Q: What does r²SCAN give for Sn3Si5 (space group R3m, No. 160) (on the lattice of Ge3Si5)?
A: The electronic DOS in a window of about ±0.2 eV centered on the Fermi energy is 0.066 states/eV per atom.

Q: What does TPSS give for cubic perovskite BaNbO3?
A: The electronic DOS in a window of about ±0.2 eV centered on the Fermi energy is 0.241 states/eV per atom.

Task: estimate the rev-vdW-DF2 result for WReS4 (space group P-6m2) (at 6 GPa).
Answer: electronic DOS in a window of about ±0.2 eV centered on the Fermi energy 0.507 states/eV per atom

Task: estimate the GGA-PBEsol result for ZrTi2N3 (space group I4/mmm, No. 139) (-3% uniaxial strain along [100]).
Answer: electronic DOS in a window of about ±0.2 eV centered on the Fermi energy 0.369 states/eV per atom, strain energy per atom 12.97 meV per atom and uniaxial stress σ (positive in tension) -13.53 GPa

Task: estimate the revTPSS result for α′-CoFe.
Answer: electronic DOS in a window of about ±0.2 eV centered on the Fermi energy 0.624 states/eV per atom, spin polarisation of the electronic states near the Fermi level -53.55 % and largest single-site spin moment (m_max) 2.768 μ_B
In experiments on it, the ordered moment is 2.9 μB (for Fe).

Task: estimate the rev-vdW-DF2 result for NbWS4 (space group Cm, No. 8) (-3% uniaxial strain along [010]).
Answer: electronic DOS in a window of about ±0.2 eV centered on the Fermi energy 0.509 states/eV per atom, strain energy per atom 11.40 meV per atom and uniaxial stress σ (positive in tension) -6.540 GPa

Q: What does GGA-PBEsol give for Pd2Ge (space group P6_3/mmc, No. 194) (at 2.5 GPa)?
A: The electronic DOS in a window of about ±0.2 eV centered on the Fermi energy is 0.499 states/eV per atom.

Q: What does GGA-PBE give for NiFe (space group Cm, No. 8) (-2% biaxial strain in the (001) plane)?
A: The electronic DOS in a window of about ±0.2 eV centered on the Fermi energy is 0.814 states/eV per atom, the spin polarisation of the electronic states near the Fermi level is -58.93 %, the largest single-site spin moment (m_max) is 2.680 μ_B, the strain energy per atom is 7.763 meV per atom and the direction-averaged in-plane stress σip (positive for tension) is -5.367 GPa.
When unstrained NiFe (alloy, Fm-3m) is measured, the ordered moment is 2.6 μB (for Fe, neutron diffuse scattering).